## Na2La2Ag(BO3)3 (Ima2)
r2SCAN results
incompressibility: 85 GPa

## Ca$_6$Cu$_{23}$ (No. 225)
r2SCAN results
formation energy per atom: -0.07 eV/atom

## Ba$_4$HNb$_9$O$_{16}$ (No. 129)
r2SCAN results
calculated VBM–CBM gap: 0.00 eV

## AlCY (No. 63)
r2SCAN results
average volume per atom: 16.4 Å3/atom

## Al$_2$BeO$_6$Si (No. 33)
r2SCAN results
magnetic moment: 0.00 μB/atom

## MoO$_{10}$Sn$_2$Sr$_4$ (No. 14)
r2SCAN results
calculated density: 6.00 g/cm³
energy above the lowest-energy combination of other phases: 28 meV per atom
cohesive energy: 5.39 eV/atom

## Co$_4$Si$_4$Ta$_3$ (No. 71)
r2SCAN results
shear modulus G: 144 GPa
elastic modulus: 360 GPa

## BaMg$_2$O$_3$ (No. 71), point defect $\mathrm{Cr_{Mg}}$
the study of a defect (r²SCAN, against HSE06's band edges) results
E$_{form}$ (mid-gap Fermi level, growth conditions favoring the defect): -0.12 eV

## InNb$_2$O$_6$Sr (No. 225)
r2SCAN results
magnetic moment: 0.00 μB/atom

## NiFeZr4Ru3Te4 (P-43m)
r²SCAN+rVV10 results
magnetic moment: 0.00 μB/atom

## LiTiPd2 (Fm-3m), (331) surface
r2SCAN results
surface energy: 1.46 J/m2

## O$_7$Pm$_2$Ti$_2$(110) surface (No. 227)
r2SCAN results
remark: 4f levels left out
VBM depth below vacuum: 5.85 eV

## GdAg8In7Te12Se4 (P1)
HSE06 results
calculated VBM–CBM gap: 1.13 eV

## AlIrO$_8$Ta$_2$(010) surface (No. 35)
r2SCAN results
surface energy: 1.22 J/m2

## AlO$_4$V$_2$ (No. 166)
r2SCAN results
average volume per atom: 10.0 Å3/atom
measured: AlO4V2 (Fd-3m): volume 9.82 Å³/atom (diffraction)

## Ti8MoC6Sb2 (Cm)
PBEsol results
average volume per atom: 13.2 Å3/atom

## N$_2$WZn (No. 194)
HSE06 results
calculated direct gap E$_g$^dir: 2.23 eV
calculated band gap in the presence of spin-orbit coupling: 1.19 eV

## RuSc$_6$Sn$_2$ (No. 189)
r2SCAN results
average volume per atom: 22.5 Å3/atom

## Al$_3$Co(101) surface (No. 62), no spin
r2SCAN results
surface energy: 1.41 J/m2

## B$_7$N$_{11}$O$_2$S$_4$Sr$_8$ (No. 5)
r²SCAN+rVV10 results
incompressibility: 59 GPa

## Zr2VAl3 (Cmcm)
r2SCAN results
formation energy per atom: -0.53 eV/atom

## SrUO4 (Pbcm)
HSE06 results
calculated direct gap E$_g$^dir: 4.04 eV

## NbNi$_5$ (No. 216)
r2SCAN results
current spin polarization (I$_{maj}$ − I$_{min}$)/(I$_{maj}$ + I$_{min}$): -37 %
ω$_p$,min over all directions: 3.12 eV
maximum plasma frequency over all directions: 3.12 eV
product of bulk resistivity and electron mean free path: 14.8 10⁻¹⁶ Ω m²
best-axis resistivity scaling figure of merit ρ$_0$ × λ: 14.8 10⁻¹⁶ Ω m²
worst-axis ρλ product: 14.8 10⁻¹⁶ Ω m²

## InPd$_5$Zr$_3$ (No. 129)
r2SCAN results
shear modulus G: 44 GPa
elastic modulus: 119 GPa

## Cu$_2$RhTh$_2$ (No. 63)
PBEsol results
magnetic moment: 0.00 μB/atom

## Cl$_2$DyLaO$_2$ (No. 51)
r²SCAN+rVV10 results
calculated density: 6.23 g/cm³
energy above the lowest-energy combination of other phases: 14 meV per atom

## Ni$_9$PPa$_2$ (No. 187)
r2SCAN results
formation energy per atom: -0.44 eV/atom

## AsLa$_3$S$_3$ (No. 161)
r2SCAN results
average volume per atom: 24.9 Å3/atom

## HgIn2S4 (Fd-3m), (100) surface
r²SCAN+rVV10 results
surface energy: 0.56 J/m2

## SrCa3Cu4N4 (P-4m2)
r2SCAN results
ε$_∞$ (r2SCAN): 10.54

## Ni$_2$RhSb$_3$Y$_3$ (No. 119)
r2SCAN results
magnetic moment: 0.00 μB/atom

## Ga2O3 (P-3), no spin
r²SCAN+rVV10 results
average volume per atom: 10.8 Å3/atom
measured: Ga2O3 (C2/m): volume 10.44 Å³/atom (273 K, diffraction)